{"formula": "YSc(AsO4)2", "sg": "I-4m2, No. 119", "xc": "r²SCAN", "volume [Å³/atom]": 12.3}
{"formula": "V2Cr2Al", "sg": "R-3m, No. 166", "xc": "r²SCAN", "volume [Å³/atom]": 13.5}
{"formula": "KLiGeCl4", "sg": "P21/m, No. 11", "xc": "r2SCAN+rVV10", "volume [Å³/atom]": 25.1}
{"formula": "CH4NaO7P2Sm", "sg": "P21/c, No. 14", "experiment": "volume 10.53 Å³/atom (100 K, diffraction)", "xc": "r2SCAN+rVV10", "volume [Å³/atom]": 10.3}
{"formula": "LaRuPF", "sg": "P4/nmm, No. 129", "xc": "r²SCAN", "volume [Å³/atom]": 17.1}
{"formula": "iron(III) oxyfluoride", "sg": "P21/c, No. 14", "xc": "r2SCAN+U", "volume [Å³/atom]": 11.0}
{"formula": "Mg10Ag3Au3", "sg": "P-62m", "xc": "r²SCAN", "volume [Å³/atom]": 19.4}
{"formula": "Li3TlMg4F12", "sg": "Im-3, No. 204", "xc": "r²SCAN", "volume [Å³/atom]": 10.8}
{"formula": "MnSi4P4", "sg": "P1, No. 1", "xc": "r²SCAN", "volume [Å³/atom]": 16.4}
{"formula": "Fr2KBiF6", "sg": "Fm-3m, No. 225", "xc": "r²SCAN", "volume [Å³/atom]": 22.5}
{"formula": "Ti6IrN4", "sg": "Cmcm", "xc": "r²SCAN", "volume [Å³/atom]": 11.3}
{"formula": "Cs3NpBr6", "sg": "P21/c, No. 14", "xc": "r2SCAN+rVV10", "volume [Å³/atom]": 43.3}
{"formula": "ScRhPdZn", "sg": "F-43m", "xc": "r²SCAN", "volume [Å³/atom]": 15.1}
{"formula": "Mg2Ga", "sg": "P-62m, No. 189", "experiment": "Mg2Ga (P-62c): volume 20.15 Å³/atom (diffraction)", "xc": "r²SCAN", "volume [Å³/atom]": 19.7}
{"formula": "Ce2O3", "sg": "P-3m1", "experiment": "Ce2O3 (P321): volume 15.80 Å³/atom (diffraction)", "xc": "r2SCAN+U", "volume [Å³/atom]": 15.9}
{"formula": "Sr2H3F", "sg": "Pmc21, No. 26", "xc": "r²SCAN", "volume [Å³/atom]": 14.5}
{"formula": "La3ZnO", "sg": "Pm-3m, No. 221", "xc": "r2SCAN+rVV10", "volume [Å³/atom]": 24.9}
{"formula": "Rb2PbPdF6", "sg": "Fm-3m, No. 225", "xc": "r²SCAN", "volume [Å³/atom]": 18.8}
{"formula": "ErOs2Si2", "sg": "I4/mmm", "experiment": "volume 16.31 Å³/atom (diffraction)", "xc": "r²SCAN", "volume [Å³/atom]": 16.4}
{"formula": "Ba2ZnTcO6", "sg": "Fm-3m, No. 225", "xc": "r²SCAN", "volume [Å³/atom]": 13.2}
{"formula": "Rb2Ni3InF12", "sg": "R-3m, No. 166", "xc": "r2SCAN+U", "volume [Å³/atom]": 15.2}
{"formula": "C6H4Cl2N2O", "sg": "C2/c, No. 15", "experiment": "volume 12.30 Å³/atom (298 K, diffraction)", "xc": "r2SCAN+rVV10", "volume [Å³/atom]": 11.4}
{"formula": "Cs3CaF7", "sg": "Cm", "xc": "r²SCAN", "volume [Å³/atom]": 23.9}
{"formula": "K2CrPuS4", "sg": "P2/m, No. 10", "xc": "r²SCAN", "volume [Å³/atom]": 24.0}
{"formula": "Y2Fe3Ni", "sg": "R-3m, No. 166", "xc": "r²SCAN", "volume [Å³/atom]": 16.4}
{"formula": "Fe3Ni12Ge", "sg": "P4/mmm, No. 123", "xc": "r²SCAN", "volume [Å³/atom]": 10.9}
{"formula": "Mn4Fe2Sb3", "sg": "P-4m2, No. 115", "xc": "r²SCAN", "volume [Å³/atom]": 17.9}
{"formula": "Eu2RuRh4B4", "sg": "Fmmm, No. 69", "xc": "r²SCAN", "volume [Å³/atom]": 13.9}
{"formula": "MgFeF6", "sg": "P-1, No. 2", "xc": "r2SCAN+U", "volume [Å³/atom]": 12.0}
{"formula": "RbCuMnS3", "sg": "P21/m, No. 11", "xc": "r²SCAN", "volume [Å³/atom]": 21.4}
{"formula": "ZnGa7Al4", "sg": "P-1, No. 2", "xc": "r²SCAN", "volume [Å³/atom]": 16.7}
{"formula": "Ti3Ni3Pt2", "sg": "Pmmm, No. 47", "xc": "r²SCAN", "volume [Å³/atom]": 13.5}